DFT results

optB86b-vdW run on orthorhombic ruthenium diboride, (010) biaxial strain, ε = +1% finished: density of states within about 0.2 eV of the Fermi level = 0.232 states/eV per atom, energy relative to the unstrained cell = 3.232 meV/atom, mean in-plane stress, positive in tension = 5.835 GPa
AM05 run on dihafnium sulfide in P63/mmc, No. 194 finished: volume = 18.8 Å³ per atom
MACE-MPA-0 (machine-learned potential) run on IrCu3Ag2 in P-3m1 finished: formation energy = 0.14 eV per atom
hybrid DFT (HSE06) run on MgRbH2F in P4/mmm, No. 123, +0.75% strain applied along the [110] axis finished: calculated smallest direct gap = 4.990 eV, energy relative to the unstrained cell = 0.193 meV/atom, uniaxial stress, positive in tension = 0.594 GPa
MACE-MPA-0 (machine-learned potential) run on Sr3Ba3B2P2O6 in P-6m2, No. 187 finished: volume = 20.7 Å³ per atom
hybrid DFT (HSE06) run on YbNi2Si2 in I4/mmm, +0.75% biaxial strain in the (100) plane finished: calculated band gap = 0.00 eV
optB88-vdW run on rock-salt InN in Fm-3m, +1.5% uniaxial strain along [110] finished: calculated band gap = 0.00 eV [observed: unstrained InN (P63mc): band gap = 0.7 eV (approximate)]
DFT (r2SCAN) run on Sr4GeTeI2 in P2/m, No. 10, -3% strain applied along the [100] axis finished: volume = 38.3 Å³ per atom
AM05 run on lithium peroxide in P42/mnm, No. 136, -0.8% strain applied along the [100] axis (remark: without LO-TO splitting) finished: highest zone-center phonon frequency = 864 cm⁻¹ [observed: unstrained LiO (P63/mmc): highest zone-centre phonon = 790 cm⁻¹ (powder, Raman)]
DFT (PBEsol) run on antiperovskite PbSr3O, (110) biaxial strain, ε = +2% finished: volume = 27.6 Å³ per atom [observed: unstrained PbSr3O (Pm-3m): volume = 27.32 Å³/atom (diffraction)]
DFT (LDA) run on BaRuFeSe6 in P312 finished: density of states within about 0.2 eV of the Fermi level = 0.636 states/eV per atom, spin polarisation near the Fermi level = 9.22 %, largest spin moment on one atom = 1.426 μB
HSE12s run on Tl2MoO2S2 in C2/c, on the lattice of K2MoO2S2 finished: calculated band gap = 2.72 eV